Computed values

compound & symmetry & case & theory & volume [Å³/atom] & observed \\
\hline
Sr2MgAlN3 & P21/c & - & r2SCAN & 16.0 & - \\
orthorhombic ordered Rb0.5Li0.5FeO2 & Pna21, no. 33 & - & r²SCAN+U & 15.2 & - \\
hexagonal Co3 Pt1 Rh2 & P6322, no. 182 & - & r2SCAN & 12.9 & - \\
hexagonal Cr3 Ga1 Ge2 Ti3 & P-62m, no. 189 & - & r2SCAN & 14.9 & - \\
monoclinic Ba4 Lu2 O10 & C2/m, no. 12 & - & r2SCAN & 16.1 & - \\
monoclinic Dy2 Ge1 O6 Pd1 & P21/m, no. 11 & - & r2SCAN & 13.1 & - \\
orthorhombic Cu7 O3 & Pmmm, no. 47 & - & r2SCAN & 11.0 & - \\
monoclinic Ca2 O5 Y2 & C2/m, no. 12 & - & r2SCAN & 14.4 & - \\
orthorhombic Ge1 Lu1 Mo1 & Cmcm, no. 63 & - & r2SCAN & 18.9 & - \\
monoclinic Cr2 Ni3 O6 & C2/m, no. 12 & - & r²SCAN+U & 9.7 & - \\
hexagonal Al1 Ga1 La1 & P6/mmm, no. 191 & - & r2SCAN & 24.8 & - \\
hexagonal Be2 Mn9 Nb6 Zr2 & P-6m2, no. 187 & - & r2SCAN & 15.2 & - \\
triclinic Ba1 Bi1 F7 Sn1 & P-1, no. 2 & - & r²SCAN+rVV10 & 15.6 & - \\
orthorhombic Gd2 Hf1 O8 U1 & Pmm2, no. 25 & - & r2SCAN & 12.4 & - \\
CuNi2PtO5 & P21/m & - & r²SCAN+U & 10.6 & - \\
Ta4FeSi & P4/mcc & - & r2SCAN & 16.0 & - \\
Ti2Ta5Mn & Pn-3m & - & r2SCAN & 17.2 & - \\
monoclinic Al1 B3 Ga2 & P21/m, no. 11 & - & r2SCAN & 12.0 & - \\
orthorhombic Mg3 O8 Ti4 & Immm, no. 71 & - & r²SCAN+U & 10.2 & - \\
monoclinic Au5 S4 Sb1 & P21/c, no. 14 & - & r²SCAN+rVV10 & 22.9 & - \\
rhombohedral Al4 B6 O15 & R3, no. 146 & - & r2SCAN & 9.8 & - \\
tetragonal Fe1 Sb1 Sn2 & I41/acd, no. 142 & - & r2SCAN & 23.2 & - \\
PbHg2O2 & R-3m & - & r²SCANh & 22.5 & - \\
hexagonal YGaO3 & P63cm & - & r2SCAN & 12.3 & - \\
monoclinic Ge1 Nb1 O5 Sb2 & P21, no. 4 & no spin & r²SCAN+rVV10 & 15.5 & - \\
monoclinic Se6 Sn1 W2 & Pc, no. 7 & - & r²SCAN+rVV10 & 24.1 & - \\
Zn2As2O7 & C2/m & - & r2SCAN & 11.9 & Zn2As2O7 (C2/c): volume 12.13 Å³/atom (240 K, diffraction) \\
triclinic Br2 Cu1 F12 Nb2 & P-1, no. 2 & - & rev-vdW-DF2 & 16.9 & - \\
Hf2V3MnH2 & C2/m & - & r2SCAN & 12.7 & - \\
tetragonal Ba1 Ga1 In1 O4 & I-4, no. 82 & - & r²SCANh & 17.3 & - \\
orthorhombic F1 Nb1 & Cmmm, no. 65 & - & r2SCAN & 14.8 & - \\
monoclinic Ba1 Bi2 S6 Sn1 & C2/c, no. 15 & - & r2SCAN & 30.7 & - \\